Calculated properties

niobium technetium boride NbTcB (space group Cmcm, No. 63); r2SCAN; heat of formation: -0.53 eV atom⁻¹
iron chromium oxide Fe3CrO6 (space group Pna21, No. 33); r²SCAN+U; heat of formation: -1.84 eV atom⁻¹
thallium tungsten bromide Tl3W2Br9 (space group P-3m1, No. 164); r²SCAN+rVV10; heat of formation: -0.62 eV atom⁻¹
CsAuC2 (space group P4/mmm); HSE06; heat of formation: 0.17 eV atom⁻¹
PoSe2 (space group P-3m1, No. 164); vdW-DF-cx; heat of formation: -0.12 eV atom⁻¹
niobium technetium chloride NbTcCl6 (space group C2, No. 5); r²SCAN+rVV10; heat of formation: -1.33 eV atom⁻¹
Zn3H2Cl4 (space group C2, No. 5); r2SCAN; heat of formation: -0.88 eV atom⁻¹
barium cobalt hydride Ba3Co2H12 (space group P-3m1, No. 164); PBE; heat of formation: -0.42 eV atom⁻¹
CaGeO3 (calcium metagermanate) (space group I4/mcm, No. 140); r2SCAN; heat of formation: -2.46 eV atom⁻¹ [experiment: CaGeO3 (P-1): formation enthalpy = -2.66 eV/atom (298 K, thermochemical tables)]
CaB2C6 (space group Fmm2); LDA; heat of formation: -0.18 eV atom⁻¹
elpasolite VNaCs2Cl6; PBE; heat of formation: -1.74 eV atom⁻¹
2H delafossite copper aluminum dioxide; r²SCANh; heat of formation: -2.33 eV atom⁻¹
palladium rhodium selenide Pd2RhSe6 (space group P-31m, No. 162); r2SCAN; heat of formation: -0.38 eV atom⁻¹
Sr2CrTiO6 (space group P4/mbm); r2SCAN; heat of formation: -3.06 eV atom⁻¹
sodium aluminum carbide NaAlC (space group Pnma, No. 62); HSE06; heat of formation: 0.30 eV atom⁻¹
KAs2BrCl6 (space group Ima2); r²SCAN+rVV10; heat of formation: -1.11 eV atom⁻¹